According to HSE06@PBE, body-centered tetragonal ZnO (100) (slab thickness = 8.3 Å) has an electron affinity of 4.27 eV. As measured, ZnO (P63mc) has an electron affinity of 4.42 eV (photoemission ionisation energy minus band gap). At the LDA level, orthorhombic PdSi (010) (slab thickness = 6.9 Å) shows a theoretical bandgap energy of 0.00 eV. When bulk PdSi (B31, Pnma) is measured, the band gap is 0 eV (a metal, no gap). At the r²SCAN level, rock salt YbS (space group Fm-3m) (remark: doubtful) shows a volume per atom of 21.5 Å³/atom. Experiment gives it a volume of 22.87 Å³/atom (diffraction). According to PBE, an isolated sheet of Bi₂Te₂Se (space group R-3m) (2-layer slab) has an E_vac − E_VBM of 5.05 eV. According to HSE06@PBE, Ba₂OS (11-20) (space group P3m1) (slab thickness = 6.9 Å) has a theoretical bandgap energy of 3.00 eV. According to PET-OMat-S (machine-learned potential), cobalt on the nickel site (Co(Ni)) in rammelsbergite (NiAs₂) (space group Pnnm) (1 of 8 replaced) has a ΔE_sub of -0.05 eV. At the SevenNet-l3i5 (machine-learned potential) level, IrCo₄ (space group C2/m) shows a Voigt–Reuss–Hill shear modulus of 104.8 GPa, a Young's modulus E in the Hill approximation of 268.4 GPa, an isotropic Poisson ratio (VRH) of 0.281, a longitudinal wave velocity of the polycrystalline aggregate of 5.312 km s⁻¹, a S-wave velocity of the polycrystalline material of 2.934 km s⁻¹ and a Debye temperature derived from elastic moduli of 429.0 K. According to RPBE+D3, bismuth on the tellurium site (Bi(Te)) (site 2 of 2) in Mg₄S₃Te (space group Pm) (1 of 4 replaced) (remark: doubtful) has a theoretical largest gap near EF of 0.946 eV. According to PW91, half-Heusler LiInSn has a density of states within about 0.4 eV of the Fermi energy of 0.123 states/eV per atom. At the LDA level, an isolated sheet of In₂GaTe₄ (space group P3m1) (1 layer thick) (remark: doubtful) shows a WF of 4.09 eV. At the PBEsol level, an isolated sheet of V₂CO₂ shows a length of lattice vector a of 3.063 Å and a distance between the outermost atomic planes of 4.179 Å. At the PET-MAD-S 1.6 (machine-learned potential) level, the (001) surface of Pb (space group Fm-3m) (9.8 Å film) shows a specific surface energy of 0.33 J m-2. As measured, Pb (Fm-3m) has a mean surface energy of 0.56 J/m² (generally measured just below the melting point).